Calculated properties

Task: estimate the DFT (r2SCAN) result for Sn2AuAs in #166.
Answer: optical reflectivity R at 450 nm 79 %, optical reflectivity R at 550 nm 78 %, optical reflectivity R at 633 nm 77 % and optical reflectivity R at 650 nm 78 %

Q: What does r2SCAN+rVV10 give for SnHg2Rb2Br8 in #12?
A: The number of 4p electrons per rubidium atom in filled states is 6.0, the centroid of the occupied Rb 4p PDOS (E_VBM = 0) is -10.40 eV, the number of 5d electrons per mercury atom in filled states is 9.9, the centroid of the occupied Hg 5d PDOS (E_VBM = 0) is -6.93 eV, the number of 5s electrons per tin atom in filled states is 2.0 and the centroid of the occupied Sn 5s PDOS (E_VBM = 0) is -5.12 eV.

Task: estimate the DFT (r2SCAN) result for Co12Lu2P7 in #174.
Answer: average Bader volume of Lu 12.4 Å³, average Bader volume of Co 10.2 Å³ and average Bader volume of P 13.6 Å³

Task: estimate the DFT (r2SCAN) result for Sc4SiPTe2 in #10.
Answer: real part ε1 of the complex permittivity for 633 nm light 5.2 and imaginary part of the dielectric constant at a wavelength of 633 nm 13

Task: estimate the hybrid DFT (HSE06) result for K3Ca2PdO6 in C2/m.
Answer: calculated Eg 0.57 eV

Task: estimate the DFT (r2SCAN) result for Co3Fe in #71.
Answer: elastic constant C44 68.4 GPa, elastic constant C55 155 GPa and elastic constant C66 154 GPa

Q: What does r2SCAN+U give for VTiO4 in #14?
A: The net magnetization is 0.00 μB/atom.

Q: What does r2SCAN+rVV10 give for Ta3S2 in #139?
A: The real part ε1 of the complex permittivity for 633 nm light is -4.9 and the imaginary part of the dielectric constant at a wavelength of 633 nm is 17.

Task: estimate the DFT (r2SCAN) result for PdZr5 in #123.
Answer: volume per atom 21.7 Å³ per atom

Q: What does DFT (r2SCAN) give for GaAg3Pd4 in #139?
A: The mean Bader charge on palladium atoms is -0.23 e, the mean Bader charge on silver atoms is 0.09 e and the mean Bader charge on gallium atoms is 0.64 e.

Task: estimate the DFT (r2SCAN) result for Co2Sn3 in R-3c.
Answer: ρλ along the worst axis 32.7 ×10⁻¹⁶ Ω m² and spin polarisation of the current 84 %

Task: estimate the r2SCAN + spin-orbit coupling result for C22H19NOSe in P1.
Answer: valence-band spin splitting 16 meV, valence-band spin-splitting constant 0.07 eV Å and magnitude of the conduction-band spin splitting 0.00 meV

Q: What does DFT (r2SCAN) give for RbCs2PO4 in #44?
A: The DOS effective mass md* of the conduction band is 0.54 mₑ, the effective density of states in the conduction band at 300 K is 1e+19 cm⁻³, the energy offset of the second conduction band from the first is 1.19 eV, the mh* is 8.6 mₑ, the density-of-states mass md* for holes is 9.1 mₑ and the 300 K effective density of valence-band states NV is 6.8e+20 cm⁻³.

Task: estimate the DFT (r2SCAN) result for Ca2YIn9 in P4/mmm.
Answer: optical reflectivity R at 450 nm 78 %, optical reflectivity R at 550 nm 80 %, optical reflectivity R at 633 nm 81 % and optical reflectivity R at 650 nm 81 %

Q: What does DFT (r2SCAN) give for HfCo4Ga3 in P4/mmm?
A: The Fermi-level density of states g(EF) in the presence of SOC is 0.28 per eV per atom.

Q: What does DFT (r2SCAN) give for Au2Ir2Sc5 in #64?
A: The Fermi-level density of states g(EF) in the presence of SOC is 0.66 per eV per atom.

Q: What does DFT (r2SCAN) give for the Mössbauer hyperfine parameters of 193Ir in Pt2IrRh in #129?
A: The chemical isomer shift of Ir relative to iridium metal is 0.09 mm/s.

Q: What does r2SCAN+rVV10 give for BiAg2BaSb in #129 (remark: metallic, and in good metals electrons carry most of the heat)?
A: The B/G ratio is 2.55, the longitudinal speed of sound is 3.23 km/s, the transverse sound velocity is 1.64 km/s, the mean sound velocity vm is 1.84 km/s, the θD is 181 K and the glass limit of κ_lat is 0.39 W m⁻¹ K⁻¹.

Task: estimate the r2SCAN+rVV10 result for YAgRbBr5 in #15.
Answer: number of 4p electrons per rubidium atom in filled states 6.0, centroid of the occupied Rb 4p PDOS (E_VBM = 0) -9.68 eV, number of 4d electrons per silver atom in filled states 9.9, centroid of the occupied Ag 4d PDOS (E_VBM = 0) -1.90 eV, number of 4d electrons per yttrium atom in filled states 1.7 and number of 4p electrons per bromine atom in filled states 5.5

Q: What does DFT (r2SCAN) give for Ga3PdY4 in #25?
A: The ΔEf is -0.76 eV/atom.

Task: estimate the DFT (r2SCAN) result for VTi5C6 in #12.
Answer: DOS at the Fermi level 0.22 per eV per atom

Q: What does DFT (r2SCAN) give for BiCo5Zr12 in #71?
A: The number of 4d electrons per zirconium atom in filled states is 3.1, the occupied Zr 4d band centre relative to EF is -1.85 eV, the number of 3d electrons per cobalt atom in filled states is 7.8, the occupied Co 3d band centre relative to EF is -2.19 eV, the number of 6s electrons per bismuth atom in filled states is 1.6 and the occupied Bi 6s band centre relative to EF is -11.95 eV.

Task: estimate the r2SCAN+U result for Ba2La2CoTe2O12 in R-3.
Answer: slope of Eg versus pressure 10.0 meV/GPa, calculated ∂Eg/∂(ln V) -1.06 eV, calculated direct band gap deformation potential ∂Eg,dir/∂ln V -1.23 eV, log-log slope of magnetic moment versus volume 0.02 and bulk modulus (K) 106 GPa

Q: What does DFT (r2SCAN) give for Fe2Y2Si2B in #12 (remark: metallic, and in good metals electrons carry most of the heat)?
A: The B/G ratio is 1.34, the longitudinal speed of sound is 6.18 km/s, the transverse sound velocity is 3.78 km/s, the mean sound velocity vm is 4.18 km/s, the θD is 493 K and the glass limit of κ_lat is 1.2 W m⁻¹ K⁻¹.

Task: estimate the r2SCAN shifted to the HSE06 gap result for AlBeF5 in #15.
Answer: long-wavelength refractive index 1.35, electronic part of the relative permittivity (εel) 1.83, n(589 nm) 1.36, optical anisotropy Δn in the long-wavelength limit 0.003, double refraction for 589 nm light 0.003 and Abbe value 160

Measurements on CuGeO3 (orthorhombic chain germanate, Pmma) find a band gap of 3.5 eV (optical absorption).
Task: estimate the hybrid DFT (HSE06) result for CuGeO3 in #55.
Answer: calculated Eg 4.02 eV

Task: estimate the DFT (r2SCAN) result for Sn2Al2Y3 in #71.
Answer: Fermi-level density of states g(EF) in the presence of SOC 0.59 per eV per atom

Q: What does DFT (r2SCAN) give for Ga5ZnAg6 in #12?
A: The average Bader volume of Ag is 17.8 Å³, the average Bader volume of Zn is 14.3 Å³ and the average Bader volume of Ga is 16.3 Å³.

Q: What does DFT (r2SCAN) give for ScY2Ca in #123?
A: The volume per atom is 33.6 Å³ per atom.

Task: estimate the DFT (r2SCAN) result for Ac2SeO6 in Fm-3m.
Answer: conduction-band effective mass 0.51 mₑ

Q: What does r2SCAN+rVV10 give for NbTa2Se2S4 in #156?
A: The Drude plasma energy ħΩ_p is 1.82 eV, the √⟨v_F²⟩ is 2.52 ×10⁵ m/s, the ρλ is 43.0 ×10⁻¹⁶ Ω m², the smallest intraband plasma frequency is 0.82 eV, the ωp,max is 2.15 eV and the ρλ product along the best axis is 31.5 ×10⁻¹⁶ Ω m².

Task: estimate the DFT (r2SCAN) result for Pt2ZrHf2 in #127.
Answer: unscreened plasma energy of the conduction electrons 2.72 eV, minimum unscreened plasma energy over polarizations 2.33 eV, lowest volume plasmon energy Ep 11.61 eV, plasmonic FOM (−Re ε/Im ε) at 633 nm 0.24, solar absorptance of an opaque sample 40 % and T_vis of a 10 nm film 23 %